ordered W0.5Mo0.5S2 in P-6m2 by HSE06@PBE => computed band gap 1.40 eV [lab value: W0.5Mo0.5S2 (alloy, P63/mmc): band gap = 1.4 eV (photoluminescence at ambient conditions)]
MoTiSi2 in R-3m by PET-OMat-S (machine-learned potential) => bulk modulus 129 GPa
As3Se2S in P-3m1, pressure: 5 GPa by r2SCAN meta-GGA => computed band gap 0.00 eV
cubic PbTiO3 in Pm-3m by DFT-LDA (remark: doubtful) => mean electron mass 0.67 electron masses
ordered Ga0.5Al1.5NAs in R3m by PET-OMAD-S (machine-learned potential) => volume 16.0 Å³ per atom
Sb2Te3 in Pnma by PBE+D3(BJ) => hole mass (harmonic mean over directions) 1.316 m_e, shear modulus (Hill average) 11.63 GPa, Young's modulus (Hill average) 30.68 GPa, Poisson's ratio (Hill average) 0.319 [lab value: Sb2Te3 (R-3m): shear modulus = 18 GPa (polycrystal, 300 K, resonant ultrasound), Young's modulus = 45 GPa (polycrystal, 300 K, resonant ultrasound); Sb2Te3 (trigonal, R-3m): hole mass = 0.34 m_e (density-of-states)]
MoSSe, sheet by DFT-LDA => computed smallest direct gap 1.755 eV
PdNiSi in Amm2 by PET-OMat-S (machine-learned potential) => energy of formation -0.56 eV per atom
ZrNb3O8 in Pmm2 by MS2 (remark: doubtful: a missing or small moment may come from starting with too little spin, or none) => density of states within about 0.4 eV of the Fermi level 0.261 states/eV per atom
tantalum nitride in P63mc by BLYP (remark: doubtful: it includes the strain energy of another functional's geometry) => energy of formation -0.99 eV per atom [lab value: TaN (hexagonal): formation enthalpy = -251 kJ/mol, or -1.3 eV/atom (298 K)]
AuAsF4 in Cmmm by PET-MAD-S 1.6+D3(BJ) (machine-learned potential) => volume 16.1 Å³ per atom
Mg17Ho2Co4 in I-42m by DFT (PBE) => energy of formation 0.01 eV per atom
KSrNbTaO6 in F-43m by MACE-MPA-0 (machine-learned potential) (remark: without LO-TO splitting) => top optical phonon 743 cm⁻¹
ordered InGa0.5Al0.5O3 in P-6m2, -1.5% isotropic strain within the (11-20) plane by DFT (PBE) => mean electron mass 0.23 electron masses
WMoS2Se2, sheet, +3.2% uniaxial strain along a shortest lattice vector by DFT (PBE) => lattice constant a 3.352 Å, lattice constant b 5.585 Å, mean distance to the nearest neighbour 2.456 Å, height between the outermost atoms 3.354 Å, shortest distance from S to its first shell of neighbours 2.408 Å, longest distance from S to its first shell of neighbours 2.440 Å
Zr2CN in Pmmn by DFT (PBEsol) => energy relative to the Fmmm structure 1.17 meV/atom